DFT results

Formula & Symmetry & Case & Theory & Remark & Result & expt. \\
\hline
LaGe2 & I4/mmm & - & SCAN & - & electronic DOS in a window of about ±0.2 eV centered on the Fermi energy 0.418 states/eV per atom; average band velocity magnitude at E$_{F}$ 7.190 10⁵ m/s & - \\
Mo$_{2}$GeSi & No. 225 & same cell size and shape as Ru$_{2}$GeSi & PBE & - & electronic DOS in a window of about ±0.2 eV centered on the Fermi energy 1.025 states/eV per atom; average band velocity magnitude at E$_{F}$ 4.783 10⁵ m/s; largest local magnetic moment (spin contribution) 0.000 Bohr magnetons & - \\
zinc-blende ZnO & - & at 15 gigapascals & PBEsol & - & compression modulus 211 GPa & ZnO (hexagonal, P63mc) at ambient pressure: bulk modulus = 143 GPa (polycrystal, 293 K) \\
B1 KF & - & biaxial ε$_{∥}$ = -1%, (001) plane & PBEsol+D3(BJ) & - & cell volume per atom 18 A^3/atom & unstrained KF (Fm-3m): volume = 19.11 Å³/atom (diffraction) \\
K4ClF3 & Pm-3m & - & PET-OMAD-S (machine-learned potential) & - & compression modulus 24 GPa & - \\
SiC & No. 156 & - & PBE & - & cell volume per atom 11 A^3/atom & SiC (R3m): volume = 10.33 Å³/atom (diffraction) \\
GaAlN2 & R-3m & - & PET-OMAD-S (machine-learned potential) & - & elastic constant C$_{44}$ 128.9 GPa; Poisson's ratio ν$_{H}$ in the Hill approximation 0.239; speed of sound (longitudinal, polycrystalline) 8.923 km s⁻¹; polycrystalline shear wave velocity 5.227 km s⁻¹; θ$_{D}$^el 834.0 K & - \\
zinc-blende InP & F-43m & +0.75% biaxial strain in the (111) plane & GLLB-SC & - & computed E$_{g}$ 1.3 eV & unstrained InP (F-43m): band gap = 1.35 eV (300 K) \\
Au & No. 225 & at 1.5 gigapascals & PBEsol & - & computed E$_{g}$ 0.0 eV & Au (Fm-3m) at ambient pressure: band gap = 0 eV (a metal, no gap) \\
HfTiC2 & P4/mmm & - & PET-OMat-S (machine-learned potential) & - & formation energy -0.9 eV/atom & - \\
LiBGeO$_{4}$ & No. 82 & - & r2SCAN+rVV10 & doubtful & orientationally averaged effective hole mass (harmonic average) 3.967 m_e & - \\
zinc-blende CdSe & - & biaxial ε$_{∥}$ = -0.5%, (001) plane & PBEsol & - & compression modulus 52 GPa & unstrained CdSe (P63mc): bulk modulus = 55 GPa \\